| compound | space group | case | measured | functional | remark | result |
|---|---|---|---|---|---|---|
| fcc nickel | - | P = 12 GPa | Ni (Fm-3m): product of resistivity and mean free path 18.3 10⁻¹⁶ Ω m² (film, 295 K, by Fuchs' model, Fuchs-Sondheimer fit of resistivity against thickness); Ni (Fm-3m) at ambient pressure: ordered moment 0.6 μB (for Ni, reduced to saturation at 0 K), plasma energy 4.88 eV (Drude fit by eye to infrared optical constants) | DFT-PBE | - | density of states within about 0.2 eV of the Fermi energy 1.597 states/eV per atom; average v$_{F}$ 2.893 10⁵ m/s; spin polarization near E$_{F}$ -79.04 %; maximum site-projected spin moment 0.616 Bohr magnetons; intraband plasma frequency ω$_{p}$ (isotropic average) 7.209 eV; (ρλ)_avg over directions 4.012 10⁻¹⁶ Ω m² |
| W$_{2}$Co$_{2}$CuAl$_{3}$ | Pmmm, no. 47 | - | - | r²SCAN+rVV10 | - | density of states within about 0.2 eV of the Fermi energy 0.754 states/eV per atom |
| TaHfSe4 | P-6m2 | - | - | PBE+D3(BJ) | - | density of states within about 0.2 eV of the Fermi energy 0.485 states/eV per atom |
| La2Ag4AlGa | R-3m | on the lattice of La2Ag4PbGa | - | DFT-PBEsol | - | density of states within about 0.2 eV of the Fermi energy 0.423 states/eV per atom |
| Sn$_{2}$CGe | P$\bar{4}$m2, no. 115 | - | - | DFT-PBE | - | density of states within about 0.2 eV of the Fermi energy 0.173 states/eV per atom; average v$_{F}$ 3.830 10⁵ m/s |
| NiCu3 | P-6m2 | - | - | DFT-PBE | - | density of states within about 0.2 eV of the Fermi energy 0.506 states/eV per atom; average v$_{F}$ 5.486 10⁵ m/s |
| SrTiSi$_{2}$ | Pmc2$_{1}$, no. 26 | P = 8 GPa | - | PW91 | - | density of states within about 0.2 eV of the Fermi energy 0.721 states/eV per atom |
| L12 CoPd$_{3}$ | - | fixed Pd$_{3}$Ir cell | - | PW91 | doubtful | density of states within about 0.2 eV of the Fermi energy 1.651 states/eV per atom; average v$_{F}$ 2.148 10⁵ m/s |
| La3ScN | Pm-3m | - | - | DFT-PBEsol | - | density of states within about 0.2 eV of the Fermi energy 1.106 states/eV per atom |
| Se (selenium) | Pm$\bar{3}$m, no. 221 | initial space group R$\bar{3}$m | - | DFT (LDA) | - | density of states within about 0.2 eV of the Fermi energy 0.468 states/eV per atom; average v$_{F}$ 16.64 10⁵ m/s; energy difference ΔE with respect to the Pm$\bar{3}$m phase 0.00 meV/atom |
| TiVC | R3m, no. 160 | - | - | DFT-PBE | - | density of states within about 0.2 eV of the Fermi energy 0.889 states/eV per atom; average v$_{F}$ 2.662 10⁵ m/s; Hill-averaged shear modulus G$_{H}$ 44.33 GPa; VRH Young's modulus 122.3 GPa; C$_{11}$ 311.2 GPa; C$_{12}$ 109.9 GPa |
| Pt (platinum) | Fm$\bar{3}$m, no. 225 | - | shear modulus 60.8 GPa (fcc (A1)), Young's modulus 167 GPa (thin rod), C11 347 GPa (fcc), C12 250.7 GPa (fcc, 298 K) | DFT-PBEsol | - | density of states within about 0.2 eV of the Fermi energy 1.800 states/eV per atom; average v$_{F}$ 4.329 10⁵ m/s; Hill-averaged shear modulus G$_{H}$ 65.43 GPa; VRH Young's modulus 182.6 GPa; C$_{11}$ 356.8 GPa; C$_{12}$ 256.0 GPa |
| BaSrRuO$_{4}$ | I4mm, no. 107 | - | - | DFT-PBEsol | - | density of states within about 0.2 eV of the Fermi energy 0.498 states/eV per atom; spin polarization near E$_{F}$ 11.05 % |
| SnReS$_{2}$Se$_{2}$ | P3m1, no. 156 | - | - | revPBE | - | density of states within about 0.2 eV of the Fermi energy 0.454 states/eV per atom |
| ordered W$_{0.5}$Mo$_{0.5}$N | P3m1, no. 156 | biaxial ε$_{∥}$ = -1%, (10$\bar{1}$0) plane | - | DFT-PBE | - | density of states within about 0.2 eV of the Fermi energy 0.678 states/eV per atom; average v$_{F}$ 3.438 10⁵ m/s; energy relative to the unstrained structure 3.520 meV/atom; average of the two in-plane principal stresses (tension taken as positive) -4.151 GPa |
| BaSnCSe | R3m, no. 160 | P = 2 GPa | - | DFT-PBEsol | doubtful | density of states within about 0.2 eV of the Fermi energy 0.299 states/eV per atom |
| Ru3Ir | Imm2 | +1.6% biaxial strain in the (100) plane | - | DFT-PBE | - | density of states within about 0.2 eV of the Fermi energy 0.881 states/eV per atom; average v$_{F}$ 5.536 10⁵ m/s; energy relative to the unstrained structure 14.32 meV/atom; average of the two in-plane principal stresses (tension taken as positive) 10.28 GPa |
| V$_{3}$Fe$_{3}$Co$_{2}$ | P$\bar{4}$m2, no. 115 | biaxial ε$_{∥}$ = +1%, (001) plane | - | DFT-PBEsol | - | density of states within about 0.2 eV of the Fermi energy 0.877 states/eV per atom; spin polarization near E$_{F}$ 5.91 %; maximum site-projected spin moment 2.282 Bohr magnetons; energy relative to the unstrained structure 2.146 meV/atom; average of the two in-plane principal stresses (tension taken as positive) 3.160 GPa |
| ZnAl$_{7}$ | P4/mmm, no. 123 | - | - | optB86b-vdW | - | density of states within about 0.2 eV of the Fermi energy 0.392 states/eV per atom |
| TaSbSe5 | Pm | at 12 GPa | - | DFT-PBE | - | density of states within about 0.2 eV of the Fermi energy 0.413 states/eV per atom |
| Bi$_{2}$RuTiO$_{6}$ | P4/mmm, no. 123 | - | - | DFT (r2SCAN) | - | density of states within about 0.2 eV of the Fermi energy 0.365 states/eV per atom; spin polarization near E$_{F}$ -36.94 %; maximum site-projected spin moment 0.515 Bohr magnetons |
| Hf$_{2}$Zr$_{2}$NbN$_{5}$ | Cm, no. 8 | - | - | DFT (LDA) | - | density of states within about 0.2 eV of the Fermi energy 0.259 states/eV per atom |
| HfRuN$_{2}$ | P$\bar{6}$m2, no. 187 | - | - | MS2 | - | density of states within about 0.2 eV of the Fermi energy 0.626 states/eV per atom |
| RuCoNi$_{2}$ | C2/m, no. 12 | - | - | DFT (LDA) | doubtful | density of states within about 0.2 eV of the Fermi energy 1.602 states/eV per atom |
| corundum-type Ti2O3 | R-3c | - | - | DFT-PBE | doubtful | density of states within about 0.2 eV of the Fermi energy 0.401 states/eV per atom |
| RuNiGe$_{2}$ | Pmc2$_{1}$, no. 26 | - | - | LAK | - | density of states within about 0.2 eV of the Fermi energy 0.233 states/eV per atom |
| SbBPAs | R3m, no. 160 | - | - | DFT (r2SCAN) | - | density of states within about 0.2 eV of the Fermi energy 0.217 states/eV per atom; average v$_{F}$ 13.43 10⁵ m/s |
| L12 Ni$_{3}$Fe | - | biaxial ε$_{∥}$ = -1%, (001) plane | unstrained Ni3Fe (Cu3Au type, Pm-3m): ordered moment 2.97 μB (for Fe, ordered, neutron diffraction) | DFT-PBE | - | density of states within about 0.2 eV of the Fermi energy 0.731 states/eV per atom; spin polarization near E$_{F}$ -58.37 %; maximum site-projected spin moment 2.925 Bohr magnetons; energy relative to the unstrained structure 1.988 meV/atom; average of the two in-plane principal stresses (tension taken as positive) -2.680 GPa |
| TaReS$_{2}$Se$_{2}$ | P3m1, no. 156 | - | - | rev-vdW-DF2 | - | density of states within about 0.2 eV of the Fermi energy 0.762 states/eV per atom |
| ZrN (zirconium nitride) | P6$_{3}$/mmc, no. 194 | -1% uniaxial strain parallel to [0001] | - | DFT-PBEsol | - | density of states within about 0.2 eV of the Fermi energy 0.351 states/eV per atom; average v$_{F}$ 4.670 10⁵ m/s; energy relative to the unstrained structure 2.109 meV/atom; axial stress under uniaxial loading (tensile positive) -5.343 GPa |
| Mn$_{3}$AlC | Pm$\bar{3}$m, no. 221 | - | ordered moment 1.25 μB (perovskite type, for Mn) | DFT-PBE | - | density of states within about 0.2 eV of the Fermi energy 0.783 states/eV per atom; spin polarization near E$_{F}$ -41.07 %; maximum site-projected spin moment 1.237 Bohr magnetons |
| Cu$_{3}$SbSe$_{4}$ | I$\bar{4}$2m, no. 121 | (001) in-plane biaxial strain of +3%, no out-of-plane cell relaxation | - | DFT-PBE | - | density of states within about 0.2 eV of the Fermi energy 0.522 states/eV per atom; energy relative to the unstrained structure 15.77 meV/atom; average of the two in-plane principal stresses (tension taken as positive) 3.140 GPa |